PBEsol+D3(BJ) predicts that Ag1 Al4 Cu11 (space group P-4m2, No. 115) has a density of states within about 0.4 eV of the Fermi energy of 0.300 states/eV per atom.
r2SCAN meta-GGA gives Ge1 Si1 W1 (space group Ibam, No. 72) (+2.4% uniaxial strain parallel to [010]) a density of states within about 0.4 eV of the Fermi energy of 0.152 states/eV per atom, an E(ε) − E(0) of 10.17 meV/atom and a uniaxial normal stress (compression negative) of 9.435 GPa.
DFT-LDA gives Mo1 S2 Se6 Ti3 (space group P3m1, No. 156) (lattice parameters set to W3MoS2Se6 values) a density of states within about 0.4 eV of the Fermi energy of 0.438 states/eV per atom.
DFT (PBEsol) gives pyrite-type osmium diselenide (-3.6% (001) biaxial strain, out-of-plane dimension fixed) a density of states within about 0.4 eV of the Fermi energy of 0.075 states/eV per atom and a half-trace of the in-plane stress tensor (compression negative) of -20.32 GPa.
DFT-LDA predicts that Ni1 O6 Rb1 V1 (space group Imma, No. 74) (remark: doubtful) has a density of states within about 0.4 eV of the Fermi energy of 0.671 states/eV per atom and an electron spin polarization in an energy window around EF of -21.69 %.
DFT (PBE) gives tin (Sn) (space group Imma, No. 74) a density of states within about 0.4 eV of the Fermi energy of 0.470 states/eV per atom.
PBE+D3(BJ) predicts that Mo2 S7 Se1 V2 (space group Pm, No. 6) (-1% uniaxial strain parallel to [001]) has a density of states within about 0.4 eV of the Fermi energy of 0.314 states/eV per atom, an electron spin polarization in an energy window around EF of -21.55 %, a maximum atom-resolved spin moment of 0.673 μ_B, an E(ε) − E(0) of 0.471 meV/atom and a uniaxial normal stress (compression negative) of -0.692 GPa.
DFT (PBEsol) gives ZrTa2C3 (space group C2/m) (+1.5% biaxial strain in the (001) plane) a density of states within about 0.4 eV of the Fermi energy of 0.301 states/eV per atom, an E(ε) − E(0) of 9.176 meV/atom and a half-trace of the in-plane stress tensor (compression negative) of 8.583 GPa.
DFT (PBEsol) predicts that RuVO4 (space group P21/c) has a density of states within about 0.4 eV of the Fermi energy of 0.854 states/eV per atom.
DFT (PBEsol) gives Fe2 Mn1 Ni5 Pd4 (space group Pmm2, No. 25) ((100) biaxial strain, ε = -1.2%) a density of states within about 0.4 eV of the Fermi energy of 0.778 states/eV per atom, an electron spin polarization in an energy window around EF of -42.44 %, a maximum atom-resolved spin moment of 3.651 μ_B, an E(ε) − E(0) of 3.028 meV/atom and a half-trace of the in-plane stress tensor (compression negative) of -3.353 GPa.
DFT (PBE) predicts that Fe2 Mn1 Ni7 Pt2 (space group Pmmm, No. 47) (-1% uniaxial strain parallel to [001]) has a density of states within about 0.4 eV of the Fermi energy of 0.873 states/eV per atom, an electron spin polarization in an energy window around EF of -36.83 %, a maximum atom-resolved spin moment of 3.509 μ_B, an E(ε) − E(0) of 0.521 meV/atom and a uniaxial normal stress (compression negative) of -1.481 GPa.
DFT (PBE) predicts that Ge6 Si5 Ta1 (space group P-4m2, No. 115) has a density of states within about 0.4 eV of the Fermi energy of 0.318 states/eV per atom.
DFT (PBEsol) predicts that Ge1 Si1 Ti2 (space group P21/m, No. 11) ((001) biaxial strain, ε = +1%) has a density of states within about 0.4 eV of the Fermi energy of 0.455 states/eV per atom, an E(ε) − E(0) of 2.486 meV/atom and a half-trace of the in-plane stress tensor (compression negative) of 2.550 GPa.
DFT (PBEsol) gives C1 N1 Zr2 (space group P4mm, No. 99) a density of states within about 0.4 eV of the Fermi energy of 0.262 states/eV per atom.
r²SCAN+rVV10 gives Pt3 Se8 Ta1 (space group P2/m, No. 10) a density of states within about 0.4 eV of the Fermi energy of 0.334 states/eV per atom.
DFT (PBEsol) predicts that ferberite (iron(II) tungstate) (space group P2/c, No. 13) has a density of states within about 0.4 eV of the Fermi energy of 0.467 states/eV per atom, an electron spin polarization in an energy window around EF of -99.58 % and a maximum atom-resolved spin moment of 3.542 μ_B. Experiment gives it an ordered moment of 4.75 μB (for Fe, at 30 K, by neutron diffraction, on a powder).
LAK gives N3 Nb2 Ta1 (space group Cmcm, No. 63) (Cmcm-ordered, unlike-pair fraction 33%) a density of states within about 0.4 eV of the Fermi energy of 0.154 states/eV per atom.
DFT (PBEsol) predicts that Co2 Fe3 Ni7 (space group Amm2, No. 38) (-1% uniaxial strain parallel to [001]) has a density of states within about 0.4 eV of the Fermi energy of 0.822 states/eV per atom, an electron spin polarization in an energy window around EF of -49.91 %, a maximum atom-resolved spin moment of 2.745 μ_B, an E(ε) − E(0) of 1.078 meV/atom and a uniaxial normal stress (compression negative) of -2.956 GPa.
r2SCAN meta-GGA gives cementite-type nickel carbide a density of states within about 0.4 eV of the Fermi energy of 0.550 states/eV per atom.
DFT (PBE) predicts that Mo3 N6 Ta1 W2 (space group P3m1, No. 156) has a density of states within about 0.4 eV of the Fermi energy of 0.704 states/eV per atom.
DFT (PBEsol) predicts that NaFe4Sb12 skutterudite has a density of states within about 0.4 eV of the Fermi energy of 0.714 states/eV per atom, an electron spin polarization in an energy window around EF of -56.79 % and a maximum atom-resolved spin moment of 0.746 μ_B. When it is measured, the ordered moment is 0.6 μB (filled skutterudite, powder, for Fe, 2 K, neutron diffraction).
WC gives Mg1 Mn4 S6 (space group R-3, No. 148) ((0001) biaxial strain, ε = -3.6%) a density of states within about 0.4 eV of the Fermi energy of 0.614 states/eV per atom, an electron spin polarization in an energy window around EF of 0.57 % and a maximum atom-resolved spin moment of 2.655 μ_B.
DFT (PBEsol) predicts that C5 Hf2 Mo2 Nb2 (space group Cm, No. 8) ((001) biaxial strain, ε = -0.8%) has a density of states within about 0.4 eV of the Fermi energy of 0.347 states/eV per atom, an E(ε) − E(0) of 2.472 meV/atom and a half-trace of the in-plane stress tensor (compression negative) of -4.032 GPa.
DFT-LDA gives Ge1 Si3 Ti2 (space group P2/c, No. 13) (+2% (001) biaxial strain, out-of-plane dimension fixed) a density of states within about 0.4 eV of the Fermi energy of 0.360 states/eV per atom.
DFT (PBE) predicts that TaVS5 (space group P2/m) has a density of states within about 0.4 eV of the Fermi energy of 0.474 states/eV per atom.
optB86b-vdW gives Pb3 Y5 (space group P63/mcm, No. 193) ((10-10) biaxial strain, ε = +2%) a density of states within about 0.4 eV of the Fermi energy of 0.695 states/eV per atom.
r2SCAN meta-GGA gives As2 B5 Ga1 N4 (space group P3m1, No. 156) (under 2 GPa) (remark: doubtful) a density of states within about 0.4 eV of the Fermi energy of 0.099 states/eV per atom.
r²SCAN+D3(BJ) gives Nb1 Se8 W3 (space group Pm, No. 6) a density of states within about 0.4 eV of the Fermi energy of 0.335 states/eV per atom.
AM05 predicts that N8 Ti7 Zr1 (space group P2/m, No. 10) (+2.4% uniaxial strain parallel to [001]) has a density of states within about 0.4 eV of the Fermi energy of 0.395 states/eV per atom.
GFN1-xTB (tight binding) predicts that TaSi7C8 (space group P3m1) has a density of states within about 0.4 eV of the Fermi energy of 0.167 states/eV per atom.
optB88-vdW predicts that Mo1 Te8 Ti2 W1 (space group P-6m2, No. 187) (-0.8% uniaxial strain parallel to [1-100]) has a density of states within about 0.4 eV of the Fermi energy of 0.418 states/eV per atom.
DFT (PBEsol) predicts that Br2 Cu3 O4 Sr2 (space group I4/mmm, No. 139) (+0.5% uniaxial strain parallel to [001]) has a density of states within about 0.4 eV of the Fermi energy of 0.250 states/eV per atom, an electron spin polarization in an energy window around EF of 10.06 %, a maximum atom-resolved spin moment of 0.455 μ_B, an E(ε) − E(0) of 0.006 meV/atom and a uniaxial normal stress (compression negative) of 0.188 GPa.